Simulation summary

Q: What does Tersoff (force field) give for ordered Si0.5Ge0.5 (space group P3m1) (at 3 GPa) (remark: without LO-TO splitting)?
A: The highest phonon wavenumber at q = 0 (without LO–TO splitting) is 466 1/cm.
When Si0.5Ge0.5 (diamond-type random alloy, Fd-3m) is measured, the highest zone-centre phonon is 490 cm⁻¹ (film, 300 K, Raman scattering).